Within r2SCAN, intermetallic RuIn3 (P42/mnm, #136) is found to have a lattice parameter a of 7.023 Å and a unit cell dimension c of 7.298 Å. Experimentally, it has a = 7.003, c = 7.247 Å (diffraction).

Within r2SCANh, D-type erbium(III) sulfide is found to have a lattice parameter a of 10.068 Å, a b-axis lattice constant of 3.973 Å, a unit cell dimension c of 17.470 Å and a β angle of 98.64 deg.

Within BLYP, B2 HfRu (Pm-3m) is found to have a lattice parameter a of 3.287 Å. In the lab, it shows a = 3.233 Å (diffraction).

cesium iodate (R3m, #160) was studied in r2SCAN, where its lattice parameter a equals 6.632 Å and its unit cell dimension c equals 8.122 Å. In experiments on it, a = 6.605, c = 8.087 Å (296 K, diffraction).

Within r2SCAN+D3, copper(I) thiocyanate (Pbca, #61) is found to have a lattice parameter a of 6.519 Å, a b-axis lattice constant of 10.953 Å and a unit cell dimension c of 7.069 Å. In the lab, it shows a = 6.662, b = 10.994, c = 7.224 Å (diffraction, on the paper's own axes).

InSb2Se4Br (C2/m, #12) was studied in HSE06, where its lattice parameter a equals 21.270 Å, its b-axis lattice constant equals 4.005 Å, its unit cell dimension c equals 12.303 Å and its β angle equals 119.61 deg. Experimentally, InSb2Se4Br (C2/m) has a = 20.772, b = 4.002, c = 11.939 Å (293 K, X-ray diffraction, on the paper's own axes).

Within r2SCAN+D4, Sr2ZnSn2OS6 (P-421m) is found to have a lattice parameter a of 9.660 Å and a unit cell dimension c of 6.339 Å. In the lab, it shows a = 9.664, c = 6.33 Å (tetragonal).

Within PBE, KZn4(BO3)3 (P2/c, #13) is found to have a lattice parameter a of 7.035 Å, a b-axis lattice constant of 5.048 Å, a unit cell dimension c of 12.789 Å and a β angle of 94.12 deg.

mercury(I) sulfate (P2/c, #13) was studied in vdW-DF3-opt2, where its lattice parameter a equals 6.313 Å, its b-axis lattice constant equals 4.445 Å, its unit cell dimension c equals 8.471 Å and its β angle equals 92.37 deg. In experiments on Hg2SO4 (P2/c), a = 6.277, b = 4.429, c = 8.36 Å (single crystal, 295 K, single-crystal X-ray diffraction, on the paper's own axes).

PbBrF (P4/nmm) was studied in SCAN, where its lattice parameter a equals 4.163 Å and its unit cell dimension c equals 7.713 Å. Experiment gives it a = 4.188, c = 7.605 Å (tetragonal).

MnSO4 (Cmcm) was studied in optB88-vdW, where its lattice parameter a equals 5.335 Å, its b-axis lattice constant equals 8.054 Å and its unit cell dimension c equals 6.752 Å. In the lab, it shows a = 5.267, b = 8.046, c = 6.848 Å (diffraction, on the paper's own axes).

Within HSEsol, LuAu2 (I4/mmm) is found to have a lattice parameter a of 3.616 Å and a unit cell dimension c of 8.881 Å. In the lab, LuAu2 (I4/mmm) shows a = 3.623, c = 8.875 Å (MoSi2 type).

Within BEEF-vdW, ilmenite-type manganese titanate is found to have a lattice parameter a of 5.171 Å and a unit cell dimension c of 14.454 Å. In experiments on it, a = 5.137 Å (ilmenite, 298 K).

LuNiSi3 (Cmmm) was studied in revPBE, where its lattice parameter a equals 3.919 Å, its b-axis lattice constant equals 20.994 Å and its unit cell dimension c equals 3.923 Å.

B2 thallium(I) bromide was studied in PBE, where its lattice parameter a equals 4.052 Å. Experimentally, it has a = 3.97 Å (CsCl type, 298 K).

Within r2SCAN, rutile iron(II) fluoride is found to have a lattice parameter a of 4.652 Å and a unit cell dimension c of 3.331 Å. In experiments on it, a = 4.7, c = 3.31 Å (rutile).